Simulation summary

Calculations on ordered Sn$_{0.5}$Si$_{0.5}$O$_2$ in P2$_1$, no. 4 (uniaxial strain ∥ [010]: +1.5%) with PBE yield a lattice constant a of 5.289 Å, a lattice constant b of 4.929 Å, a lattice constant c of 7.730 Å, a density of 3.474 g/cm³, a mean distance to the nearest neighbour of 1.745 Å and a shortest distance from O to its first shell of neighbours of 1.631 Å.
With PBEsol, we obtain for Cu1 Mo9 Ni1 Pt1 in P4mm, no. 99 (biaxially strained by +0.8% in the (001) plane) a lattice constant a of 3.906 Å, a lattice constant c of 11.45 Å, a density of 11.23 g/cm³, a mean distance to the nearest neighbour of 2.709 Å, a shortest distance from Cu to its first shell of neighbours of 2.712 Å and a longest distance from Cu to its first shell of neighbours of 2.762 Å.
With PBE, we obtain for Er1 Ge12 Ni4 in Im$\bar{3}$, no. 204 a lattice constant a of 8.382 Å.
With r2SCAN+D3(BJ), we obtain for Cu1 O2 in Cmcm, no. 63 (under 10 GPa pressure) a lattice constant a of 2.840 Å, a lattice constant b of 9.283 Å, a lattice constant c of 3.894 Å, a density of 6.182 g/cm³, a mean distance to the nearest neighbour of 1.899 Å and a shortest distance from Cu to its first shell of neighbours of 1.890 Å.
Calculations on La1 O7 Sc1 Si2 in C2, no. 5 (under 16 GPa pressure) with PBEsol yield a lattice constant a of 6.753 Å, a lattice constant b of 7.917 Å, a lattice constant c of 4.625 Å, a density of 4.769 g/cm³, a mean distance to the nearest neighbour of 1.711 Å and a shortest distance from La to its first shell of neighbours of 2.315 Å.
With PBEsol, we obtain for CoZnO2 in P3m1 (-1.2% biaxial strain in the (0001) plane) a lattice constant a of 3.148 Å, a lattice constant c of 15.87 Å, a density of 5.714 g/cm³, a mean distance to the nearest neighbour of 1.941 Å, a shortest distance from Co to its first shell of neighbours of 1.915 Å and a longest distance from Co to its first shell of neighbours of 1.958 Å.
With PBE+D3(BJ), we obtain for Al4 S1 Se2 Te1 in P3, no. 143 a lattice constant a of 6.516 Å, a lattice constant c of 16.45 Å, a density of 3.503 g/cm³, a mean distance to the nearest neighbour of 2.431 Å, a shortest distance from S to its first shell of neighbours of 2.296 Å and a longest distance from S to its first shell of neighbours of 2.336 Å.
Calculations on Ge2 S2 Se1 Sn2 Te1 in Pm, no. 6 (uniaxial strain ∥ [001]: +0.8%) with rev-vdW-DF2 yield a lattice constant a of 4.640 Å, a lattice constant b of 3.988 Å, a lattice constant c of 11.25 Å, a density of 5.212 g/cm³, a mean distance to the nearest neighbour of 2.595 Å and a shortest distance from Te to its first shell of neighbours of 2.885 Å.
With PBE+D3(BJ), we obtain for Mo1 Se2 Te2 W1 in P$\bar{6}$m2, no. 187 a lattice constant a of 3.387 Å, a lattice constant c of 13.21 Å, a density of 8.769 g/cm³ and a mean distance to the nearest neighbour of 2.630 Å.
Calculations on Cd1 Mn1 Te2 in P$\bar{3}$m1, no. 164 with PBE (remark: not the ground state) yield a lattice constant a of 4.241 Å, a lattice constant c of 6.890 Å, a density of 6.538 g/cm³ and a mean distance to the nearest neighbour of 2.958 Å.
Calculations on GeC in P3m1 (-4.5% biaxial strain in the (0001) plane) with r2SCAN yield a lattice constant a of 3.081 Å, a lattice constant c of 26.70 Å, a density of 6.404 g/cm³, a mean distance to the nearest neighbour of 1.913 Å, a shortest distance from Ge to its first shell of neighbours of 1.913 Å and a longest distance from Ge to its first shell of neighbours of 1.970 Å.
Calculations on Al2 Ga1 In1 P4 in P3m1, no. 156 (ordering with P3m1 symmetry, 20% of pairs unlike) with PBEsol yield a lattice constant a of 3.923 Å, a lattice constant c of 12.93 Å, a density of 3.492 g/cm³ and a mean distance to the nearest neighbour of 2.385 Å.
Calculations on a free-standing 2D crystal of Mo1 Re1 Se4 with PBEsol yield a lattice constant a of 3.189 Å, a lattice constant b of 5.688 Å, a mean distance to the nearest neighbour of 2.504 Å, a height between the outermost atoms of 3.586 Å, a shortest distance from Se to its first shell of neighbours of 2.486 Å and a longest distance from Se to its first shell of neighbours of 2.578 Å.
Calculations on delafossite InCuO2 in R-3m (at 1.5 GPa) with r2SCAN yield a lattice constant a of 3.295 Å, a lattice constant c of 17.37 Å, a density of 6.418 g/cm³, a mean distance to the nearest neighbour of 1.918 Å and a mean distance from the In site to its 6 nearest neighbours of 2.179 Å. As measured, InCuO2 (3-layer polytype, R-3m) at ambient pressure has a = 3.29, c = 17.39 Å (powder).
Calculations on O1 Se1 Ta1 in Pmn2$_1$, no. 31 with PBEsol yield a lattice constant a of 3.169 Å, a lattice constant b of 5.835 Å, a lattice constant c of 5.369 Å, a density of 9.229 g/cm³ and a mean distance to the nearest neighbour of 2.130 Å.
With PBEsol, we obtain for SrZrNi4P4 in C2/m (at 3 GPa) a lattice constant a of 10.03 Å, a lattice constant b of 3.786 Å, a lattice constant c of 7.625 Å, a density of 6.658 g/cm³, a mean distance to the nearest neighbour of 2.335 Å and a shortest distance from Ni to its first shell of neighbours of 2.181 Å.
Calculations on Mg3NiRhO6 in R-3c with PBE+U yield a lattice constant a of 9.057 Å and a lattice constant c of 10.47 Å.
Calculations on Al1 In3 N6 Sc2 in Pmmm, no. 47 with r2SCAN yield a lattice constant a of 3.186 Å, a lattice constant b of 4.582 Å, a lattice constant c of 9.563 Å, a density of 6.487 g/cm³ and a mean distance to the nearest neighbour of 2.234 Å.
With r2SCAN+D3(BJ), we obtain for Hf3S2Se3Te in P3m1 (+2.4% biaxial strain in the (0001) plane) a lattice constant a of 3.821 Å, a lattice constant c of 18.41 Å, a density of 6.880 g/cm³, a mean distance to the nearest neighbour of 2.648 Å, a shortest distance from S to its first shell of neighbours of 2.566 Å and a longest distance from S to its first shell of neighbours of 2.569 Å.
Calculations on a free-standing 2D crystal of Bi1 Sb3 Se2 Te4 (uniaxial strain of -0.8% in the sheet plane, transverse to the shortest primitive vector) with PBEsol yield a lattice constant a of 4.182 Å, a lattice constant b of 7.182 Å, a mean distance to the nearest neighbour of 2.960 Å, a height between the outermost atoms of 7.114 Å, a shortest distance from Se to its first shell of neighbours of 2.979 Å and a longest distance from Se to its first shell of neighbours of 3.033 Å.
Calculations on Mg2ZnO3 in P-6m2 (-0.5% biaxial strain in the (0001) plane) with r2SCAN yield a lattice constant a of 3.458 Å, a lattice constant c of 12.77 Å, a density of 4.069 g/cm³, a mean distance to the nearest neighbour of 1.997 Å, a shortest distance from Mg to its first shell of neighbours of 1.997 Å and a longest distance from Mg to its first shell of neighbours of 2.143 Å.
Calculations on Ge2 Ta1 Zr1 in Pmm2, no. 25 with PBEsol yield a lattice constant a of 3.056 Å, a lattice constant b of 4.318 Å, a lattice constant c of 5.356 Å, a density of 9.807 g/cm³, a mean distance to the nearest neighbour of 2.775 Å and a shortest distance from Ta to its first shell of neighbours of 2.751 Å.
Calculations on Al2 Ga1 In1 O6 in Cm, no. 8 (biaxially strained by +0.5% in the (001) plane) with PBE yield a lattice constant a of 12.56 Å, a lattice constant b of 3.099 Å, a lattice constant c of 5.945 Å, a density of 4.943 g/cm³, a mean distance to the nearest neighbour of 1.874 Å and a shortest distance from Ga to its first shell of neighbours of 1.936 Å.
Calculations on Cr1 N4 Nb2 W1 in Amm2, no. 38 (biaxially strained by +1% in the (001) plane) with PBEsol yield a lattice constant a of 2.898 Å, a lattice constant b of 5.649 Å, a lattice constant c of 9.835 Å, a density of 9.853 g/cm³, a mean distance to the nearest neighbour of 2.153 Å and a shortest distance from N to its first shell of neighbours of 2.142 Å.